Compound; Space group; Case; expt.; Functional; Theoretical VBM–CBM gap [eV]
β-CuBr; P63mc; -; CuBr (F-43m): band gap 2.94 eV (298 K); HSE06; 2.20
HfZrSi2O8; Imm2; -; -; BLYP; 3.03
zinc-blende AlAs; F-43m; -4.5% biaxial strain in the (110) plane; unstrained AlAs (F-43m): band gap 2.16 eV (298 K); AM05; 0.54
Pt2S2SeTe; C2/m; -; -; rev-vdW-DF2; 0.00
SnSSe; R3m; -; SnSSe (alloy, P-3m1): band gap 1.59 eV (nanostructure, diffuse reflectance); r²SCAN+rVV10; 0.00
ZnPdBaAs2; C2/m; -; -; revPBE; 0.00
AuSb2; Fm-3m; -; AuSb2 (C2): band gap 0 eV (a metal, no gap); AM05+SOC; 0.00
InAlAsSb; P3m1; -; -; LDA; 0.00
Li6CSe; P-6m2; on the lattice of Li6CS; -; SCAN; 0.00
GaBS2; P-6m2; -2.4% biaxial strain in the (0001) plane; -; HSE06@PBE; 1.93
Sc2ZnSe4; -; nanosheet; -; HSE06; 1.78
SnMg2SiN4; I-4; +3% biaxial strain in the (100) plane; -; HSE06@PBE; 3.15
Si-I; -; -; band gap 1.11 eV (300 K); AM05; 0.49
SnPd2Lu2; P4/mbm; -; -; LDA; 0.00
ScGaAl2N4; P-42m; +2.25% shear strain between [001] and [100]; -; GW (G0W0 from PBE); 4.14
brookite TiO2; Pbca; +1% biaxial strain in the (001) plane; unstrained TiO2 (brookite, Pbca): band gap 3.0 eV; HSE06; 3.86
TiZrSi4; Amm2; at 8 GPa; -; PBE; 0.00
AuFeOSe; Cmme; -; -; PBEsol; 0.00
wurtzite InAs; -; -; InAs (wurtzite, P63mc): band gap 0.44 eV (nanostructure, 300 K, polarized photocurrent spectroscopy); HSE06; 0.18
TiHf3N4; R-3m; +1.6% biaxial strain in the (10-10) plane; -; PBE; 0.00
AgCoGdB2; I-4m2; at 16 GPa; -; rSCAN; 0.00
Al2ZnO4 spinel; Fd-3m; -2.4% uniaxial strain along [001]; -; PBEsol; 3.90
Sn3GeSi2N8; Pm; -; -; revTPSS; 1.21
In2Sc3N5; R-3m; at 4 GPa; -; PBEsol; 1.12